DFT results

Task: estimate the r2SCAN meta-GGA result for Cs3Mn3GaAsF9 (C222).
Answer: volume 16.9 Å3/atom

Task: estimate the r2SCAN meta-GGA result for Li₂ReCl₆ (P-31m).
Answer: volume 20.6 Å3/atom

Q: What does r2SCAN+rVV10 give for LaNbF₇ (P2₁/c)?
A: The density ρ is 5.31 g/cm³, the E_hull (compound itself excluded from the hull) is 34 meV atom⁻¹ and the cohesive energy is 5.72 eV per atom.

Task: estimate the r2SCAN+U result for KTi₂F₇ (P2/m).
Answer: shear modulus μ 39 GPa and E-modulus 101 GPa

Task: estimate the r2SCAN meta-GGA result for Ba₄Mn₃O₁₀ (Cmce).
Answer: site magnetic moment (max.) 2.43 Bohr magnetons, magnetisation μ0M 0.00 T and lowest energy among non-FM spin configurations, referenced to FM -38 meV per magnetic atom
When Ba4Mn3O10 (Cmce) is measured, the ordered moment is 2.23 μB (orthorhombic, zigzag chains of face-sharing trimers, powder, for Mn, neutron diffraction).

Task: estimate the r2SCAN+rVV10 result for K₆Hg₃PbSn₂ (Cmcm).
Answer: volume 34.9 Å3/atom

Task: estimate the r2SCAN meta-GGA result for CoNi₃Al₄ (Im-3m).
Answer: site magnetic moment (max.) 1.21 Bohr magnetons, magnetisation μ0M 0.19 T, absolute spin polarisation at the Fermi level 16 % and lowest energy among non-FM spin configurations, referenced to FM 10 meV per magnetic atom

Q: What does r2SCAN+rVV10 give for MgAuInS2 (P4mm)?
A: The formation energy per atom is -0.79 eV per atom.

Task: estimate the r2SCAN+rVV10 result for GaSe (P-6m2).
Answer: computed minimum direct band gap 1.43 eV
When it is measured, the smallest direct gap is 2.03 eV (ε, single crystal, optical absorption).

Q: What does r2SCAN meta-GGA give for the (100) surface of Mn3Ga (Pm-3m)?
A: The surface energy is 1.60 J/m2.

Task: estimate the r2SCAN meta-GGA result for CaSiAs₂S₆ (C2).
Answer: volume 27.0 Å3/atom

Q: What does r2SCAN meta-GGA give for Pd2GaAs (Pmn21)?
A: The volume is 16.2 Å3/atom.

Task: estimate the r2SCAN meta-GGA result for the (110) surface of CaBeO2 (I-42d).
Answer: ionization potential 4.69 eV

Task: estimate the HSE06 hybrid DFT result for LiCu₃Al₄Te₈ (P-4).
Answer: computed bandgap 2.35 eV

Q: What does r2SCAN+U+rVV10 give for CuCoVO₄ (R3)?
A: The formation energy per atom is -1.64 eV per atom.

Q: What does r2SCAN meta-GGA give for CoAl₂Si (I4/mmm) (remark: the magnetic order is undecided)?
A: The total magnetic moment per atom is 0.00 μB per atom.

Q: What does r2SCAN meta-GGA give for YN (P6₃/mmc)?
A: The volume is 17.1 Å3/atom.
In the lab, YN (Fm-3m) shows a volume of 14.65 Å³/atom (diffraction).

Task: estimate the r2SCAN meta-GGA result for CeY₂Fe₉ (R-3m).
Answer: μ0H_a (r2SCAN, self-consistent) -1.8 T, κ (magnetic hardness, r2SCAN, self-consistent) 0.00, theoretical maximum BH product from self-consistent r2SCAN calculations 0 kJ/m³ and magnetization μ_0M (r2SCAN) 1.13 T

Task: estimate the r2SCAN+rVV10 result for NiAs2S4 (Pbam).
Answer: total magnetic moment per atom 0.00 μB per atom

Task: estimate the r2SCAN meta-GGA result for CaCoCrVSe₆ (P312).
Answer: volume 22.1 Å3/atom

Q: What does HSE06 hybrid DFT give for Al₂WO₅ (P2₁/c)?
A: The computed minimum direct band gap is 0.52 eV and the density ρ is 7.00 g/cm³.

Q: What does r2SCAN meta-GGA give for Al₃O₄(OH) (Cc)?
A: The volume is 8.0 Å3/atom.

Task: estimate the r2SCAN meta-GGA result for half-Heusler MgCuSn.
Answer: volume 19.6 Å3/atom
Measurements on it find a volume of 20.09 Å³/atom (diffraction).

Task: estimate the r2SCAN meta-GGA result for BiNbO4 (C2221).
Answer: total magnetic moment per atom 0.00 μB per atom

Q: What does r2SCAN+rVV10 give for In3As4Br9 (R3m)?
A: The density ρ is 4.32 g/cm³, the E_hull (compound itself excluded from the hull) is 79 meV atom⁻¹ and the cohesive energy is 2.77 eV per atom.

Task: estimate the r2SCAN meta-GGA result for CrGe₃ (P6/mmm).
Answer: formation energy per atom 0.14 eV per atom

Task: estimate the DFT (PBEsol) result for ZrMnSi (Pnma).
Answer: volume 15.1 Å3/atom

Task: estimate the r2SCAN meta-GGA result for Zn₃Mo₂N₄ (P-3m1).
Answer: density ρ 7.45 g/cm³, E_hull (compound itself excluded from the hull) 29 meV atom⁻¹, cohesive energy 4.23 eV per atom and density of states at the Fermi level 0.12 per eV per atom

Q: What does r2SCAN meta-GGA give for the (210) surface of MnFe5 (F-43m)?
A: The surface energy is 2.16 J/m2.

Task: estimate the r2SCAN meta-GGA result for CsCl-type ScCo.
Answer: site magnetic moment (max.) 1.18 Bohr magnetons, magnetisation μ0M 0.00 T and absolute spin polarisation at the Fermi level 0.00 %

Task: estimate the r2SCAN+U result for MnFe₆In₃GaTiO₁₈ (Pnn2).
Answer: total magnetic moment per atom 0.17 μB per atom

Q: What does r2SCAN meta-GGA give for the TiCr₃Al₂ (0001) surface (P-3m1)?
A: The work function is 3.56 eV.